Computed values

[HSE06] CuAl2-type dichromium boride(101) surface, 8.1 Å thick layer: computed band gap = 0.00 eV [measured: bulk Cr2B (tetragonal, I4/mcm): band gap = 0 eV (metallic, no gap)]
[HSE06] Cs4TeSeO8 (Cmmm): computed band gap = 1.80 eV
[HSE12] SiP (R3m), sheet, 4 layers: computed band gap = 1.52 eV [measured: bulk SiP (Cmc21): band gap = 1.71 eV]
[HSE06] ScCu2Si(001) surface (Cmcm), 9.5 Å thick layer: computed band gap = 0.00 eV
[PBEsol+DMFT] CdI2-type cobaltous bromide: computed band gap = 4.36 eV [measured: CoBr2 (P-3m1): band gap = 3.0 eV (film, 1 layer, scanning tunnelling spectroscopy)]
[HISS+SOC] LuCd, (110) film, thickness ≈ 13 Å, Hg substituted for the outermost Cd: computed band gap = 0.00 eV
[HSE06] VNiGa(11-20) surface (P-6m2), 6.1 Å thick layer: computed band gap = 0.00 eV
[LDA] TaRuAu(100) surface (I4mm), 13.2 Å thick layer: computed band gap = 0.00 eV
[rVV10] GeSSe (Pmm2) (remark: doubtful: it relaxed to a cell whose proportions differ from the given one's by over 8%): computed band gap = 0.00 eV
[HSE06] UIrSn (P-62m): computed band gap = 0.00 eV
[r2SCAN] Nb5V (C2/m), (110) surface, 6.1 Å film: computed band gap = 0.00 eV
[HSE06] Ti4MoIr3(100) surface (I4/mmm), 10.9 Å thick layer: computed band gap = 0.00 eV
[PBEsol] CsKCd2Sb2 (C2/m) (remark: doubtful: the gap is so narrow that the bands may be crossed or inverted): computed band gap = 0.11 eV
[HSE06] RuPt2(001) surface (I4/mmm), 17.5 Å thick layer: computed band gap = 0.00 eV
[PBEsol+U] SrV2O6 (C2/c): computed band gap = 3.34 eV
[HSE12] ordered Hf0.5Ti0.5Se2 (C2/m), sheet, 2L (remark: doubtful: the run may have ended in a false, metastable or unconverged electronic or spin state): computed band gap = 1.00 eV
[TM] ordered SrS0.8Se0.2 (C2/m): computed band gap = 2.37 eV
[SCAN+rVV10] Y8Al(100) surface (I4/mmm), 10.4 Å thick layer: computed band gap = 0.00 eV
[HSEsol] AuAg4Sn, (010) film, about 9 Å thick (on the ordered crystal's own axes): computed band gap = 0.00 eV
[BEEF-vdW] MgYPd (Pnma): computed band gap = 0.00 eV
[r2SCAN] MgMnGe, (100) film, thickness ≈ 8 Å, In substituted for the outermost Mg: computed band gap = 0.00 eV
[r²SCAN+SOC] lanthanum indium oxide (LaInO3) (P21/m), (010)-oriented surface, 6.1 Å thick layer: computed band gap = 3.00 eV
[r2SCAN] LiInSi2O6 (C2/c), (001) surface, 7.6 Å film: computed band gap = 2.15 eV
[r2SCAN] InGaPAs (Pmm2): computed band gap = 0.79 eV
[PBEsol] TaCu2Al(110) surface (P4/mmm), 6.1 Å thick layer: computed band gap = 0.00 eV
[rMS-RPBEl] AgHg2AlSe4(100) surface (I-42m), 15.0 Å thick layer: computed band gap = 0.93 eV
[HSE06] Ca3AuIn3Ge2(10-10) surface (P-62m), 12.7 Å thick layer: computed band gap = 0.00 eV
[HISS] ZnPS3 (P-1), sheet, 2L: computed band gap = 4.67 eV [measured: bulk ZnPS3 (C2/m): band gap = 3.3 eV (optical absorption)]
[HSE06] AuAg4, (10-11) film, slab thickness ca. 10 Å, Miller indices {733} in the underlying cubic lattice, In substitution at the outermost Ag positions: computed band gap = 0.00 eV
[v2-sregTM] ZrCoSi(100) surface (Pnma), 16.0 Å thick layer: computed band gap = 0.00 eV
[PBEsol] NaAgGa2Te4 (I-42m) (remark: doubtful: the gap is so narrow that the bands may be crossed or inverted): computed band gap = 0.09 eV
[HSE03+SOC] Y2CF2(11-20) surface (P-3m1), 7.3 Å thick layer: computed band gap = 1.65 eV